With hybrid DFT (HSE06), we obtain for BaCaCdSb2 in Cmc21 (+2% uniaxial strain along [100]) a volume of 33.7 Å³/atom.

Calculations on monoclinic FeCo₃Si₂ in C2/m, no. 12 (C2/m-ordered, unlike-pair fraction 41%) with DFT-PBEsol yield a density of states within about 0.4 eV of the Fermi level of 1.065 states/eV per atom, a spin polarisation near the Fermi level of -28.02 %, a largest spin moment on one atom of 1.159 μB and an energy relative to the C2/m order with 47% unlike pairs of 43.11 meV/atom.

With r2SCAN+rVV10, we obtain for an ultrathin sheet of GeGa₂Se₄ a calculated band gap of 0.00 eV.

Calculations on rhombohedral Cd₅Be₃Se₆Te₂ in R3m, no. 160 with PET-MAD-S 1.6 (machine-learned potential) yield a volume of 25.8 Å³/atom.

With SevenNet-l3i5 (machine-learned potential), we obtain for orthorhombic Ru₃Rh₄Co in Amm2, no. 38 an energy of formation of 0.10 eV/atom.

With DFT-PBEsol, we obtain for CaNiO2 in P4/mmm a net moment of 0.12 μB/atom.

With DFT-PBEsol, we obtain for Rb2UBr6 in Fm-3m (+4.5% biaxial strain in the (001) plane, other dimensions held) a largest spin moment on one atom of 1.928 μB, an energy relative to the unstrained cell of 9.255 meV/atom and a mean in-plane stress, positive in tension of 0.797 GPa.

With QSGW, we obtain for InBN2 in P3m1 a calculated band gap of 2.26 eV.

With rVV10, we obtain for trigonal CTe₂ in P-3m1, no. 164 a volume of 22.2 Å³/atom.

With DFT-PBEsol, we obtain for tetragonal Fe₃ZnCd₂ in P4/mmm, no. 123 a density of 8.947 g/cm³, a mean distance to the nearest neighbour of 2.631 Å, a lattice constant a of 2.712 Å and a mean distance from the Zn site to its 12 nearest neighbours of 2.604 Å.

Calculations on W3Co3Pt2 in Pmm2 with MACE-MPA-0 (machine-learned potential) yield a volume of 14.2 Å³/atom.

With rVV10, we obtain for Zr5TaGe4 in P4/m (remark: doubtful: the k-mesh, or the interpolation on it, may be too coarse) a density of states within about 0.2 eV of the Fermi level of 0.678 states/eV per atom.

Calculations on MnSnF6 in P-1 with HSEsol yield a calculated band gap of 3.95 eV.

With SCAN+rVV10, we obtain for trigonal Ta₃Nb₂WC₆ in P3m1, no. 156 a calculated band gap of 0.00 eV.

Calculations on Ti3Al in P63/mmc (-1% biaxial strain in the (11-20) plane) with N12 yield a volume of 16.1 Å³/atom. Measurements on unstrained Ti3Al (P63/mmc) find a volume of 16.72 Å³/atom (300 K, diffraction).

Calculations on hexagonal Mg₂Ni ([11-20]–[1-100] shear strain: +1.5%) with DFT (r2SCAN) yield a mean distance to the nearest neighbour of 2.615 Å, a shortest distance from Mg to its first shell of neighbours of 2.622 Å and a longest distance from Mg to its first shell of neighbours of 3.375 Å.